Computed values

* ZrGeSi (C2/c): DFT-PBEsol DOS within ~0.2 eV of EF 0.327 states/eV per atom
* TaS2 (tantalum sulfide), free-standing 2D crystal, both in-plane lattice constants changed by +2.4%: DFT-PBE DOS within ~0.2 eV of EF 0.795 states/eV per atom, energy relative to the unstrained structure 18.49 meV/atom, average in-plane stress σ2D (+ tensile, − compressive) 3.592 N/m
* NiPtAsI (P3m1): DFT-PBE DOS within ~0.2 eV of EF 0.634 states/eV per atom, Fermi-surface average of vF 3.303 10⁵ m/s
* Fe5Co2Ni3 intermetallic (P2/m), uniaxial strain ∥ [010]: -2%: DFT-PBEsol DOS within ~0.2 eV of EF 0.989 states/eV per atom, spin polarization near the Fermi level -33.75 %, largest atomic spin magnetic moment 2.454 μB, energy relative to the unstrained structure 2.953 meV/atom, σ (uniaxial, tension positive) -4.480 GPa
* CoCuAl4 intermetallic (P4/mmm): WC DOS within ~0.2 eV of EF 0.507 states/eV per atom
* SiNbCN (P4/mmm): DFT-PBE DOS within ~0.2 eV of EF 0.493 states/eV per atom, Fermi-surface average of vF 6.592 10⁵ m/s, direction-averaged ωp 8.040 eV, in-plane Drude plasma frequency 8.121 eV, ωp ∥ c 7.876 eV, product of resistivity and electron mean free path, averaged over directions 5.883 10⁻¹⁶ Ω m²
* NiFeSe2 (nickel iron selenide) (P-4m2): r²SCAN+rVV10 (remark: not the ground state) DOS within ~0.2 eV of EF 0.777 states/eV per atom, Fermi-surface average of vF 2.912 10⁵ m/s, spin polarization near the Fermi level 21.05 %, largest atomic spin magnetic moment 3.187 μB
* FeCo4Ni intermetallic (P3m1), +1% biaxial strain in (0001), no Poisson relaxation: optB88-vdW DOS within ~0.2 eV of EF 0.960 states/eV per atom, spin polarization near the Fermi level -63.18 %, largest atomic spin magnetic moment 2.431 μB, energy relative to the unstrained structure 3.049 meV/atom, ⟨σ∥⟩ (tension positive) 4.562 GPa
* AgZn (P4/mmm), started as Cmmm: DFT-PBEsol DOS within ~0.2 eV of EF 0.242 states/eV per atom, ΔE (vs. P4/mmm phase) 0.04 meV/atom
* Ge2SiC (Pmm2): revPBE DOS within ~0.2 eV of EF 0.227 states/eV per atom, Fermi-surface average of vF 9.182 10⁵ m/s
* Ge (R-3), pressurized to 8 GPa: DFT-PBE DOS within ~0.2 eV of EF 0.129 states/eV per atom, enthalpy referenced to the diamond-type (A4) structure 28.40 meV/atom
* half-Heusler ErAuSn: WC DOS within ~0.2 eV of EF 6.124 states/eV per atom, Fermi-surface average of vF 0.388 10⁵ m/s, spin polarization near the Fermi level -94.28 %, largest atomic spin magnetic moment 2.530 μB
* NbOS (Cmmm), pressurized to 9 GPa: DFT-PBE DOS within ~0.2 eV of EF 0.498 states/eV per atom
* LiPbN (lithium lead nitride) (P4_2/mmc): RPBE DOS within ~0.2 eV of EF 0.239 states/eV per atom
* MnNiSb (F-43m), on the lattice of MnPtSb: DFT-PBEsol DOS within ~0.2 eV of EF 0.389 states/eV per atom, Fermi-surface average of vF 5.948 10⁵ m/s, spin polarization near the Fermi level 49.01 %, largest atomic spin magnetic moment 3.806 μB; vs lab value: unstrained MnNiSb (half-Heusler, F-43m): ordered moment 3.85 μB (for Mn, spin moment only, XMCD sum rules)
* AgInSn2 (P-6m2), -3% uniaxial strain along [11-20], other dimensions held: DFT-PBEsol (remark: doubtful) DOS within ~0.2 eV of EF 0.423 states/eV per atom, energy relative to the unstrained structure 4.978 meV/atom
* VZrC2 (vanadium zirconium carbide) (R-3m): DFT (LDA) DOS within ~0.2 eV of EF 0.457 states/eV per atom, Fermi-surface average of vF 3.912 10⁵ m/s
* tetragonal SnP, ε_biax = -2% in the (001) plane: PBEsol+D3(BJ) DOS within ~0.2 eV of EF 0.239 states/eV per atom, Fermi-surface average of vF 13.74 10⁵ m/s
* NiFe (P2/m): WC DOS within ~0.2 eV of EF 0.772 states/eV per atom, spin polarization near the Fermi level -57.61 %, largest atomic spin magnetic moment 2.586 μB; vs lab value: NiFe (alloy, Fm-3m): ordered moment 2.6 μB (for Fe, neutron diffuse scattering)
* Mg (Im-3m): r²SCAN+D3(BJ) DOS within ~0.2 eV of EF 0.376 states/eV per atom, G_VRH 13.11 GPa, VRH Young's modulus 35.55 GPa, elastic tensor component C11 42.64 GPa, elastic tensor component C12 40.36 GPa, elastic tensor component C44 38.38 GPa; vs lab value: Mg (P63/mmc): Young's modulus 44 GPa (tensile); Mg (hcp, P63/mmc): shear modulus 16.6 GPa
* alpha-MoSi2, uniaxial strain ∥ [001]: +1.2%: DFT-PBE DOS within ~0.2 eV of EF 0.094 states/eV per atom, energy relative to the unstrained structure 2.608 meV/atom, σ (uniaxial, tension positive) 5.244 GPa
* NbSnS2 (niobium tin sulfide) (P6_3/mmc), pressurized to 1.5 GPa: DFT-r2SCAN (remark: doubtful) DOS within ~0.2 eV of EF 0.326 states/eV per atom
* BaSrMgReO6 (F-43m): DFT-PBEsol DOS within ~0.2 eV of EF 0.441 states/eV per atom, spin polarization near the Fermi level 47.86 %, largest atomic spin magnetic moment 0.483 μB
* HfZr2CN2 (I4mm), +1.6% biaxial strain in the (001) plane: DFT-PBE DOS within ~0.2 eV of EF 0.279 states/eV per atom, energy relative to the unstrained structure 10.69 meV/atom, ⟨σ∥⟩ (tension positive) 8.367 GPa
* delta-TiH2 (Fm-3m): WC DOS within ~0.2 eV of EF 0.583 states/eV per atom, Fermi-surface average of vF 1.904 10⁵ m/s, direction-averaged ωp 2.865 eV, product of resistivity and electron mean free path, averaged over directions 10.91 10⁻¹⁶ Ω m²
* MoCoNiSi6 (molybdenum cobalt nickel silicide) (I4mm), ε_biax = +3% in the (001) plane: DFT-PBE DOS within ~0.2 eV of EF 0.371 states/eV per atom, energy relative to the unstrained structure 15.78 meV/atom, ⟨σ∥⟩ (tension positive) 5.886 GPa
* Co (Fm-3m): DFT-PBE DOS within ~0.2 eV of EF 1.169 states/eV per atom, Fermi-surface average of vF 3.744 10⁵ m/s, spin polarization near the Fermi level -73.76 %, G_VRH 100.7 GPa, VRH Young's modulus 261.1 GPa, elastic tensor component C11 293.4 GPa; vs lab value: Young's modulus 199.7 GPa (β (fcc), 298 K), C11 225 GPa (298 K); Co (P63/mmc): shear modulus 75 GPa
* VSnSe4 (vanadium tin selenide) (P-3m1): DFT (LDA) (remark: doubtful: the average over energy may be far from the value at the Fermi level itself, and can even change the other way) DOS within ~0.2 eV of EF 0.465 states/eV per atom
* MoReS2Te2 (P3m1): PBE+D3(BJ) DOS within ~0.2 eV of EF 0.429 states/eV per atom
* WVS4 (P-6m2), -1% biaxial strain in the (0001) plane: SCAN DOS within ~0.2 eV of EF 0.133 states/eV per atom, spin polarization near the Fermi level -53.70 %, largest atomic spin magnetic moment 0.952 μB
* CSi4 (C2/m): DFT (LDA) DOS within ~0.2 eV of EF 0.296 states/eV per atom
* Ru2NF2Cl (Pmmm): rSCAN DOS within ~0.2 eV of EF 0.331 states/eV per atom